First-principles data

| crystal | symmetry | case | functional | remark | highest zone-center phonon [cm-1] | experiment |
|---|---|---|---|---|---|---|
| In4TeSe2S | P3m1 | - | PET-OMat-S+D3(BJ) (machine-learned potential) | without LO-TO splitting | 246 | - |
| Zn3HgSeTe3 | R3m | - | PET-OMat-S (machine-learned potential) | without LO-TO splitting | 185 | - |
| Ta6GaAl | Pm-3 | - | PET-OMat-S (machine-learned potential) | without LO-TO splitting | 282 | - |
| 2H-InAs | - | -4.5% biaxial strain parallel to (0001) | r²SCAN+D4 | without LO-TO splitting | 232 | InAs (P63mc): highest zone-centre phonon 217.2 cm⁻¹ (nanostructure, 78 K, Raman scattering) |
| GeBi2Sb2Te7 | P-3m1 | - | LDA | without LO-TO splitting | 168 | - |
| SnSe2 | - | 2D form | SCAN | doubtful: the differences between the cells may be largely numerical noise or rounding; without LO-TO splitting | 246 | - |
| tetragonal SnP | - | -3% biaxial strain parallel to (001) | PBE | without LO-TO splitting | 248 | - |
| 4H-GaSe | - | -2.4% biaxial strain parallel to (0001) | PBE+D3(BJ) | without LO-TO splitting | 312 | unstrained GaSe (ε, P-6m2): highest zone-centre phonon 307.8 cm⁻¹ (single crystal, 298 K, A1', highest Raman-active mode, Raman scattering) |